- CoPtPdNi (space group P4mm): GGA-PBEsol magnetic moment 0.82 μB per atom
- TiMoN₂ (space group P3m1): WC magnetic moment 0.00 μB per atom
- Fe₂Co₂Pd₃Ni (space group P2/m), (001)-plane biaxial strain: -0.8%: GGA-PBE magnetic moment 1.41 μB per atom
- PbCr3O4F6 (space group Fm-3m): r²SCAN magnetic moment 0.43 μB per atom
- BiVO₄ (space group P4̄m2), at the lattice parameters of BiSbO₄: GGA-PBE magnetic moment 0.03 μB per atom
- Ba₂YMn₃O₈ (space group P4/mmm): r²SCAN magnetic moment 0.86 μB per atom
- Co₃PtPd₈Ni₄ (space group R3m), under 8 GPa: GGA-PBEsol magnetic moment 0.68 μB per atom
- MnFeCo3Pd3 (space group Pmmm), +3% shear strain between [100] and [001]: PW91 magnetic moment 1.41 μB per atom
- Sc₂BiNiO₆ (space group R3): GGA-PBE magnetic moment 0.10 μB per atom
- Gd11Pd4Zn9 (space group Cmmm): PBE+U magnetic moment 3.42 μB per atom
- Fe₄Co₅Pt (space group Cmmm), -1% [001] uniaxial strain: GGA-PBEsol magnetic moment 1.93 μB per atom
- EuCo₂Si₂ (space group I4/mmm), ε_biax = -3% in the (001) plane, all other strains zero: LDA (VWN) magnetic moment 1.35 μB per atom
- GdNi (space group Cmcm), -2.4% uniaxial strain along [001]: GGA-PBE magnetic moment 3.62 μB per atom; vs experimental value: unstrained GdNi (orthorhombic CrB type, Cmcm): saturation moment per atom = 3.6 μB (earlier magnetization measurement)
- MnCoPt (space group I4mm), +1.5% biaxial strain in the (100) plane: GGA-PBEsol magnetic moment 0.00 μB per atom
- SnCoPF (space group P4/mmm): LDA+U magnetic moment 0.50 μB per atom
- Ni₃Zn (space group Pm3̄m): GGA-PBEsol magnetic moment 0.31 μB per atom
- NaVS2 (space group R-3m), on the lattice of NaVSe2: r²SCAN magnetic moment 0.50 μB per atom
- ZnFeNiO₄ (space group Imma), (100)-plane biaxial strain: +1%: HSEsol magnetic moment 0.00 μB per atom
- ordered Cd₀.₅Zn₀.₅MnSe₂ (space group Pm), ε_biax = +3% in the (100) plane, all other strains zero: GGA-PBE magnetic moment 0.00 μB per atom
- scheelite-type YCrO₄: SCAN magnetic moment 0.17 μB per atom
- MnSe₂ (space group Fd3̄m): HSE06 magnetic moment 1.00 μB per atom; vs experimental value: MnSe2 (P-3m1): saturation moment per atom = 1.3 μB (monolayer, film, approximate, MBE-grown on GaSe-seeded GaAs)
- R-phase BiFeO₃, under 5 GPa: GGA-PBE magnetic moment 0.00 μB per atom; vs experimental value: BiFeO3 (perovskite): saturation moment per atom = 0.01 μB (in a saturating field, 5 K, weak ferromagnetism of canted antiferromagnet, epitaxial film, SQUID magnetometry)
- Sr2TiRuO6 (space group I4/m), -1.2% biaxial strain in the (100) plane: GGA-PBE (remark: doubtful) magnetic moment 0.20 μB per atom
- TiNbO₄ (space group I4̄m2), -0.8% [110] uniaxial strain: r²SCAN magnetic moment 0.13 μB per atom
- Co₇P₅As₂ (space group Cmc2₁): GGA-PBE magnetic moment 0.00 μB per atom
- Sr₂ZrRuO₆ (space group P4/mmm): LAK (remark: not the ground state; doubtful) magnetic moment 0.21 μB per atom
- PdMnSb (space group I4̄m2), at the lattice parameters of CuMnSb: WC magnetic moment 0.00 μB per atom; vs experimental value: unstrained PdMnSb (C1b, F-43m): saturation moment per atom = 1.32 μB
- SrCoSeO2 (space group P4/mmm): GGA-PBEsol magnetic moment 0.00 μB per atom
- RbCuVF₅ (space group Imma): PBE+U magnetic moment 0.25 μB per atom
- Fe5Co2PtNi2 (space group P4/mmm), at 6 GPa: GGA-PBEsol magnetic moment 1.90 μB per atom
- Fe₂O₃ (space group R3̄c), (0001)-plane biaxial strain: -4.5%: PBE+U magnetic moment 1.01 μB per atom; vs experimental value: unstrained Fe2O3 (γ, Fd-3m): saturation moment per atom = 0.46 μB (extrapolated to 0 K)
- Eu₄Ag₃InAs₄ (space group P6̄m2), under 1.5 GPa: LDA magnetic moment 2.29 μB per atom